Calculated properties

DFT (LDA) gives cubic VOs2Al in Fm-3m a volume per atom of 13 A^3/atom.

rSCAN predicts that hexagonal close-packed ruthenium (P = 8 GPa) has a volume per atom of 13 A^3/atom. In the lab, Ru (P63/mmc) at ambient pressure shows a volume of 13.55 Å³/atom (diffraction).

DFT (PBEsol) gives orthorhombic Ni3Cu3Sn2 in Amm2 ((001) plane strained biaxially by +1.2%) a volume per atom of 13 A^3/atom.

DFT (PBEsol) gives breithauptite (nickel antimonide) (relaxed from P63/mmc) a volume per atom of 17 A^3/atom. Experiment gives it a volume of 17.28 Å³/atom (diffraction).

DFT (PBE) predicts that Sn2GeSi4 in R3m (+0.5% biaxial strain in the (0001) plane) has a volume per atom of 25 A^3/atom.

MACE-MPA-0 (machine-learned potential) gives tetragonal Zn3SiO5 in P4/nmm a volume per atom of 11 A^3/atom.

MACE-MPA-0 (machine-learned potential) predicts that NaCl-type potassium bromide has a volume per atom of 38 A^3/atom. In experiments on KBr (Fm-3m), the volume is 35.94 Å³/atom (diffraction).

DFT (r2SCAN) gives orthorhombic Mg5HgO6 in Cmmm (P = 5 GPa) a volume per atom of 10 A^3/atom.

GFN1-xTB (tight binding) predicts that hexagonal TiMoS4 in P-6m2 (P = 2 GPa) has a volume per atom of 17 A^3/atom.

DFT (r2SCAN) gives hcp Li in P63/mmc a volume per atom of 21 A^3/atom. Experiment gives Li (P63/mmc) a volume of 21.34 Å³/atom (78 K, diffraction).

GFN1-xTB (tight binding) predicts that monoclinic TiSnPt2S8 in C2/m (remark: doubtful: it relaxed to a cell whose proportions differ from the given one's by over 8%) has a volume per atom of 19 A^3/atom.

DFT (PBEsol) gives NbN in Fm-3m a volume per atom of 11 A^3/atom. In the lab, it shows a volume of 10.57 Å³/atom (diffraction).

DFT (PBEsol) gives SnSi6C7 in R3m (+2% biaxial strain in the (0001) plane) a volume per atom of 11 A^3/atom.

r2SCAN+rVV10 gives hexagonal CuSn in P6/mmm ((0001) plane strained biaxially by +2.4%) a volume per atom of 19 A^3/atom. Experimentally, unstrained CuSn (P63/mmc) has a volume of 19.33 Å³/atom (diffraction).

DFT (PBE) predicts that Mn3Ir5C2 in Amm2 has a volume per atom of 13 A^3/atom.

MACE-MPA-0 (machine-learned potential) gives monoclinic Ni3Sn2Bi2 in Cm (P = 6 GPa) a volume per atom of 19 A^3/atom.

CHGNet 0.3.0 (machine-learned potential) gives LiV2O4 in Fd-3m (+0.75% biaxial strain in the (001) plane) a volume per atom of 11 A^3/atom. In experiments on unstrained LiV2O4 (Fd-3m), the volume is 10.00 Å³/atom (295 K, diffraction).

MACE-MPA-0 (machine-learned potential) predicts that orthorhombic WCoPtNi in Pmmm ((001) plane strained biaxially by -0.8%) has a volume per atom of 13 A^3/atom.

DFT (LDA) predicts that zinc-blende boron phosphide in F-43m has a volume per atom of 11 A^3/atom. In experiments on it, the volume is 11.68 Å³/atom (diffraction).

DFT (PBE) predicts that Sn2GeSiO8 in Pmmm has a volume per atom of 11 A^3/atom.

DFT (PBE) predicts that monoclinic WVO4 in P2/m has a volume per atom of 11 A^3/atom.

DFT (LDA) gives tetragonal MoFeGa2Ge2 in P-4m2 a volume per atom of 15 A^3/atom.

PBE+D3(BJ) predicts that trigonal TiSn3S3Se5 in P3m1 ((0001) plane strained biaxially by -0.5%) has a volume per atom of 23 A^3/atom.

PET-MAD-S 1.6 (machine-learned potential) predicts that C54 TiGe2 in Fddd has a volume per atom of 16 A^3/atom. In experiments on it, the volume is 15.97 Å³/atom (diffraction).